DFT (PBEsol) run on KVCl6 [F-43m] (remark: doubtful) finished: mean electronic dielectric constant ε∞ = 4.838, mean long-wavelength refractive index = 2.199
DFT-LDA run on Ti4RuCu [P4/mmm] finished: volume = 14.4 Å³ per atom
DFT (PBEsol) run on ordered Mg₀.₅Hg₀.₅Te [P-4m2] finished: minimum optical phonon frequency ω_min at the Γ point (imaginary modes negative) = 29.18 cm⁻¹
HLE17 run on LaSb₂O₄Br [P4/mmm] finished: effective mass of electrons = 0.33 m₀
r2SCAN meta-GGA run on HfFeGa₅ [P4/mmm], under uniaxial strain of -3.6% in the [100] direction, other dimensions fixed finished: mean nearest-neighbour distance = 2.501 angstrom, minimum first-shell coordination distance d_min of Ga = 2.351 angstrom, maximum distance from Ga to its first-shell neighbors = 2.881 angstrom
r2SCAN meta-GGA run on CdZn₅S₃Se₃ [P3m1] finished: unit cell dimension a = 3.961 angstrom, length of lattice vector c = 19.50 angstrom, volumetric mass density = 4.843 g/cc, mean nearest-neighbour distance = 2.394 angstrom
WC run on silver (Ag), uniaxial strain ε = +1% along [110] finished: volume = 16.9 Å³ per atom [measured: unstrained Ag (Fm-3m): volume = 17.05 Å³/atom (293 K, diffraction)]
DFT-LDA run on BaCa [Fd-3m], on the lattice of BaSr (remark: doubtful) finished: mean Fermi velocity ⟨vF⟩ = 1.760 10⁵ m/s
DFT (PBEsol) run on Sc₃SnC [Pm-3m] finished: B0 = 109 GPa
MACE-MPA-0 (machine-learned potential) run on BaSrTe2 [R-3m], +3% uniaxial strain along [11-20] finished: volume = 41.5 Å³ per atom
HSE06 hybrid DFT run on ScAlN2 [Cmmm] finished: calculated lowest direct bandgap = 2.166 eV
PET-OMAD-S (machine-learned potential) run on CsSrAs [P4/nmm] finished: volume = 39.8 Å³ per atom